crystal, space group, system, functional, V/N [Å³ per atom], observed
AuCs2AsI6, "Fm-3m, cubic", -, PET-MAD-S 1.6 (machine-learned potential), 39.8, -
C, Fd-3m, -, PBE, 5.7, "volume 5.67 Å³/atom (293 K, diffraction)"
Cd2SSe, "P-4m2, tetragonal", [100] axis strained uniaxially by -1%, PBE, 27.8, -
NbZr2HfO8, "Pmm2, orthorhombic", +3.6% isotropic strain within the (001) plane, PET-OMat-S (machine-learned potential), 12.0, -